Crystal & Space group & System & experimental value & Method & Remark & Result \\
\hline
Cd2Zn4STe2Se3 & Cm & -3% biaxial strain in the (001) plane & - & vdW-DF2 & - & computed E$_g$^dir 0.566 eV \\
monoclinic C$_2$N$_4$O$_4$S$_3$ & #15 & (001)-plane biaxial strain: -3%, cell clamped out of plane & - & TM & - & computed E$_g$^dir 1.891 eV \\
tetragonal silver zinc phosphate (AgZnPO$_4$) & #82 & - & - & hybrid DFT (HSE06) & - & computed E$_g$^dir 4.412 eV \\
monoclinic caesium uranyl chloride (Cs$_2$UO$_2$Cl$_4$) & #12 & (001) in-plane biaxial strain of +0.75% & - & hybrid DFT (HSE06) & - & computed E$_g$^dir 4.226 eV \\
monoclinic NbNO$_2$F$_6$ & #12 & pressurized to 1.5 GPa & - & DD-RSH-CAM & - & computed E$_g$^dir 10.04 eV \\
tetragonal Cu$_2$MoSe$_4$ & #121 & +3.6% shear, axes [100] and [001] & - & hybrid DFT (HSE06) & - & computed E$_g$^dir 1.798 eV; median energy of optical transitions 4.174 eV \\
C29H23OP & Cc & at 2 GPa & - & rVV10 & - & computed E$_g$^dir 3.346 eV \\
Ta2PdS6 & C2/m & +1% biaxial strain in the (100) plane & - & HSEsol & - & computed E$_g$^dir 0.787 eV \\
K4CuAgSbBi & Cm & +1.5% uniaxial strain along [001], other dimensions held & - & DFT (PBEsol) & - & computed E$_g$^dir 1.158 eV \\
Ge2S3H2 & R-3 & at 4.5 GPa & - & TASK & - & computed E$_g$^dir 3.187 eV \\
chalcopyrite AgAlS2 & I-42d & +1.5% shear strain between [110] and [001] & unstrained AgAlS2 (I-42d): band gap 3.13 eV (single crystal, room-temperature gap) & DFT (PBEsol) & - & computed E$_g$^dir 1.829 eV \\
trigonal In$_5$Ga$_3$Te$_4$Se$_4$ & #156 & - & - & r2SCANh & doubtful: the cell may not be fully relaxed & computed E$_g$^dir 0.787 eV \\